Simulation summary

chalcopyrite As2SnZn was studied in LDA, where its E_form equals -0.15 eV per atom. In the lab, it shows a formation enthalpy of -58.6 kJ/mol, or -0.152 eV/atom. Bi2Cl8Hg3S2 [C2/m] was studied in BEEF-vdW, where its E_form equals -0.79 eV per atom. Within rev-vdW-DF2, ilmenite-type NiO3Ti is found to have an E_form of -2.23 eV per atom. Measurements on it find a formation enthalpy of -1202 kJ/mol (298 K, Kubaschewski's thermochemical tables). Within BLYP, chalcopyrite P2SiZn is found to have an E_form of -0.35 eV per atom. Measurements on P2SiZn (I-42d) find a formation enthalpy of -123.9 kJ/mol. Within vdW-DF2, Er2CdS4 [Fd-3m] is found to have an E_form of -1.84 eV per atom. Within HSE06, AgGdGe [P-62m] is found to have an E_form of -0.69 eV per atom. demicheleite-(Cl) (BiSCl) [Pnma] was studied in r2SCAN+rVV10, corrected for spin-orbit coupling, where its E_form equals -0.72 eV per atom. In the lab, it shows a formation enthalpy of -207.5 kJ/mol, or -0.7169 eV/atom (powder, 298 K, decomposition pressure measurements). Within rVV10, Dy2O3 [Ia-3] is found to have an E_form of -3.77 eV per atom. As measured, it has a formation enthalpy of -1860 kJ/mol, or -3.86 eV/atom. Within r²SCAN, cubic perovskite CaF3Rb is found to have an E_form of -3.73 eV per atom. Within B3LYP, chalcopyrite AgInS2 is found to have an E_form of -0.61 eV per atom. wurtzite InN [P63mc] was studied in vdW-DF3-opt2, where its E_form equals -0.03 eV per atom. Experimentally, it has a formation enthalpy of -0.0881 eV/atom. Co3S4 [Fd-3m] was studied in LAK, where its E_form equals -0.53 eV per atom. Measurements on it find a formation enthalpy of -358.99 kJ/mol (298 K). O6RbTe2Y [Pnma] was studied in BEEF-vdW, where its E_form equals -1.94 eV per atom. Within RPBE, C8Rb [Fddd] is found to have an E_form of -0.01 eV per atom. Measurements on C8Rb (Fddd) find a formation enthalpy of -11.6 kcal/mol (298 K). Within PET-OMATPES (a learned potential that was trained on r2SCAN), at its own relaxed structure and not DFT's, T1-Mo5Si3 is found to have an E_form of -0.39 eV per atom. In the lab, Mo5Si3 (I4/mcm) shows a formation enthalpy of -314 kJ/mol (at 298 K, by combustion calorimetry). vacancy-ordered double perovskite Br6Cs2Te was studied in GGA-PBE, where its E_form equals -1.11 eV per atom. Within revPBE+D3, spherocobaltite (CCoO3) (remark: D3 may have made this false) is found to have an E_form of -1.05 eV per atom. Experimentally, CCoO3 (R-3c) has a formation enthalpy of -723 kJ/mol. Ni2NbAl [Fm-3m] was studied in r²SCAN, where its E_form equals -0.45 eV per atom. C15 HfV2 was studied in AM05, where its E_form equals 0.04 eV per atom. Within revTPSS, cubic CTa is found to have an E_form of -0.70 eV per atom. In experiments on it, the formation enthalpy is -150.7 kJ/mol, or -0.781 eV/atom (fcc, 298 K). Within SCAN, CaC2-type C2Lu is found to have an E_form of -0.25 eV per atom. When it is measured, the formation enthalpy is -117 kJ/mol (298 K). Within HSE06, Cl4Ta [C2/m] is found to have an E_form of -1.43 eV per atom. Measurements on it find a formation enthalpy of -705 kJ/mol (monoclinic, 298 K). minium (O4Pb3) was studied in r2SCAN+D3, where its E_form equals -1.18 eV per atom. As measured, it has a formation enthalpy of -718.4 kJ/mol, or -1.064 eV/atom (298.15 K). Within r²SCAN, cubic Nb3Sn is found to have an E_form of -0.22 eV per atom. In the lab, NbSn0.3333 (alloy, Pm-3n) shows a formation enthalpy of -21.59 kJ/mol (298 K, Knudsen effusion mass spectrometry at high temperature).